The (010) surface of MgZn3O4 (Cm) (6.5 Å film) was studied in PBE+D3(BJ), where its ionization potential equals 6.0 eV.

the zinc silicon nitride(11-20) surface (R3m) (slab thickness = 7.6 Å) was studied in optB88-vdW, where its electron affinity equals 4.4 eV.

Within AM05, the (11-20) surface of Zn5SSe2Te2 (R3m) (6.1 Å film) is found to have a calculated electronic band gap of 2.1 eV.

Within PET-OMat-S (machine-learned potential), a B-for-C substitution in C4Si3Sn (P-43m) (substituted fraction x = 1/16) is found to have an energy of substitution of 1.2 eV.

Within LDA (VWN), the AgCl2Li(10-10) surface (R-3m) (slab thickness = 8.6 Å) (remark: doubtful: it includes the strain energy of another functional's geometry) is found to have a surface formation energy of 0.3 J m⁻².

Within LDA, the antifluorite dipotassium selenide(111) surface (Fm-3m) (slab thickness = 8.6 Å) is found to have a surface formation energy of 0.2 J m⁻².

A two-dimensional crystal of ClGe2N (Pmn21) (1L) was studied in HSE06@PBE, where its calculated electronic band gap equals 1.4 eV.

Within LDA, the SSeZn2(010) surface (Cm) (slab thickness = 5.8 Å) is found to have an ionization potential of 6.1 eV.

ZrTa2Ga9 (C2/m) was studied in SevenNet-0 (machine-learned potential), where its shear modulus (VRH average) equals 22.97 GPa and its Young's modulus (Voigt–Reuss–Hill average) equals 64.33 GPa.

Br2Cl4LiNa5 (C2) was studied in PBEsol, where its Li–neighbour distance averaged over the 6 closest atoms equals 2.720 Å and its Na–neighbour distance averaged over the 6 closest atoms equals 2.843 Å.

A Se-for-Te substitution in S2Te2TiW (P-6m2) (substituted fraction x = 1/8) was studied in PBE+D3(BJ), where its energy of substitution equals -0.9 eV.

Cd substituting for Al (site 1 of 2) in C14 ZrAl2 (P63/mmc) (1 in 24) was studied in LDA (remark: doubtful: it includes the strain energy of another functional's geometry), where its energy of substitution equals 0.8 eV.

Within HSE06, a two-dimensional crystal of Mo2Se7TeTi2 (remark: doubtful: the gap is so narrow that the bands may be crossed or inverted) is found to have a calculated electronic band gap of 0.1 eV.

Within r²SCAN, a Zn-for-Cu substitution in dicopper oxide (Pn-3m) (substituted fraction x = 1/16) is found to have a lattice parameter a of 4.283 Å, an average bond length at the dopant site (2 nearest neighbors) of 1.960 Å and a relative change in mean atomic volume of 1.260 %.

Within PBEsol, an Ag-for-Zn substitution (site 1 of 4) in BeMgSe6Zn4 (P3m1) (substituted fraction x = 1/12) is found to have an energy of substitution of 1.9 eV.

Experiment gives AlN (F-43m) a band gap of 5.34 eV (zinc blende, indirect). cubic aluminium nitride (F-43m) was studied in LDA, where its calculated electronic band gap equals 3.2 eV.

Within PBEsol, the (010) surface of Mo3Al (Immm) (8.8 Å film) is found to have an average nearest-neighbor distance of 2.619 Å, a vertical distance between the film's topmost and bottommost nuclei of 6.615 Å and a minimum nearest-neighbour distance of 2.575 Å.

Within PET-OMAD-S (machine-learned potential), a P-for-Se substitution in PdSbSe (P213) (substituted fraction x = 1/8) is found to have an energy of substitution of 0.3 eV.

The (11-20) surface of Ga4AlAs5 (Cm) (8.1 Å film) was studied in LDA (remark: doubtful: it includes the strain energy of another functional's geometry), where its surface formation energy equals 0.8 J m⁻².

As measured, SiO2 (P3221) has a volume of 12.56 Å³/atom (298 K, diffraction). Within PBE, quartz (silicon dioxide) (P3221) is found to have a mean atomic volume of 13 Å³ per atom.

Within r²SCAN, a sheet of HfZrS3Te (Cm) (5 layers) (remark: doubtful: the smearing may have much effect on the result) is found to have an ionization potential of 5.1 eV.

Within WC, the magnesium metasilicate(100) surface (C2/m) (slab thickness = 20.7 Å) is found to have an electron affinity of 3.4 eV.

Within PBE+D3(BJ), a Zn-for-Al substitution (site 5 of 6) in Al6As5P (Pm) (substituted fraction x = 1/12) (remark: doubtful: it includes the strain energy of another functional's geometry) is found to have an energy of substitution of 1.3 eV.

A two-dimensional crystal of BrPV (P3m1) (3-layer) was studied in optB88-vdW (remark: doubtful), where its electron work function equals 5.1 eV.

A neutral C vacancy (site 3 of 3) in carborundum (Imm2) (supercell size: 30 atoms, chemical potential limit: Si-rich) was studied in PBEsol (remark: doubtful: it includes the strain energy of another functional's geometry), where its defect formation energy equals 0.0 eV.

Within PBE, the (010) surface of Ga3PAsSb (Cm) (6.2 Å film) is found to have a surface formation energy of 0.6 J m⁻².

As measured, TaN (phase not stated) has a work function of 4.3 eV (film, approximate, gate metal). Within PBE, the ε-tantalum mononitride(10-10) surface (P-62m) (slab thickness = 15.1 Å) is found to have an electron work function of 3.9 eV.

The (10-10) surface of Os (P63/mmc) (14.2 Å film) was studied in r²SCAN (remark: doubtful: it includes the strain energy of another functional's geometry), where its surface formation energy equals 3.7 J m⁻².

the zinc blende boron monoarsenide(110) surface (slab thickness = 16.9 Å) was studied in LAK, where its electron affinity equals 4.6 eV.

AlCoLi2O4 (C2/m) was studied in PBEsol, where its heat of formation equals -2.2 eV/atom.

Within optB88-vdW, the boron subphosphide(0001) surface (R-3m) (slab thickness = 7.9 Å) (remark: doubtful: it includes the strain energy of another functional's geometry) is found to have a surface formation energy of 3.1 J m⁻².

Within PBEsol, the AgCa(001) surface (Cmcm) (slab thickness = 4.6 Å) is found to have a surface formation energy of 0.8 J m⁻².